Computed values

compound & space group & case & theory & remark & result & observed \\
\hline
bcc gold & - & - & SevenNet-0 (machine-learned potential) & - & elastic constant C11 113.9 GPa; elastic constant C12 131.5 GPa; elastic constant C44 22.10 GPa & - \\
Ga4Al3N7 & R3m & - & PET-OMat-S (machine-learned potential) & - & elastic constant C44 99.54 GPa; Poisson's ratio (Hill average) 0.235; Vickers hardness (empirical estimate) 17.22 GPa; longitudinal speed of sound in a polycrystal 8.271 km/s; transverse speed of sound in a polycrystal 4.866 km/s; elastic Debye temperature 716.1 K & - \\
demicheleite-(I) (BiSI) & Pnma & -1.5% uniaxial strain along [010] & PBE+D3(BJ) & without LO-TO splitting & highest zone-center phonon 280 cm⁻¹ & BiSI (Pnma): highest zone-centre phonon = 284 cm⁻¹ (film, Raman) \\
Mg2VMn2O8 & Pmn21 & - & PBE+U & - & formation energy -2.40 eV per atom & - \\
TiMo & Cmmm & - & EAM (force field) & doubtful: it relaxed to a cell whose proportions differ from the given one's by over 8% & volume 16.5 Å³ per atom & - \\
SnZnSeTe & P4/mmm & - & DFT (r2SCAN) & - & volume 25.5 Å³ per atom & - \\
Rb2LiBiCl6 & P4/mmm & - & DFT (PBE) & - & hole mass (harmonic mean over directions) 2.107 m_e; shear modulus (Hill average) 9.59 GPa; Young's modulus (Hill average) 24.69 GPa; elastic constant C11 60.43 GPa; elastic constant C12 8.47 GPa & - \\
AuSn4 & Ccce & - & PW91 & - & density of states within about 0.2 eV of the Fermi level 0.410 states/eV per atom & - \\
ordered W0.5Mo0.5Te2 & - & sheet, in-plane εxx = εyy = +1.6% & HSE06@PBE & - & ionization energy 4.94 eV & - \\
W2CrN3 & P-6m2 & cell parameters taken from W2MoN3 & DFT (r2SCAN) & - & magnetic moment 0.62 μB per atom & - \\
IGZO (InGaZnO4) & R3m & uniaxial [11-20] strain of -1.5% & PET-OMat-S (machine-learned potential) & - & energy relative to the unstrained cell 1.339 meV/atom; uniaxial stress, positive in tension -2.342 GPa & - \\
ZnIn2O4 & Pnma & -1.2% uniaxial strain along [100] & DFT (PBEsol) & - & lattice constant a 10.30 Å; lattice constant b 3.302 Å; lattice constant c 10.59 Å; density 6.622 g/cm³; mean distance to the nearest neighbour 1.998 Å; shortest distance from O to its first shell of neighbours 1.841 Å & - \\
ordered Ta0.5Nb0.5C & Cm & - & r²SCAN+SOC & - & theoretical band gap 0.00 eV & - \\
MoFeCu2 & Pmmm & - & MACE-MPA-0 (machine-learned potential) & - & bulk modulus 185 GPa & - \\
LiHNb2O6 & R3 & under 1.5 GPa & DFT (PBE) & doubtful: the k-points may have missed a band edge, or a crossing of bands & electron effective mass 1.77 electron masses & - \\
ScGaAl2O6 & R3 & - & DFT (PBEsol) & - & formation energy -2.94 eV per atom & - \\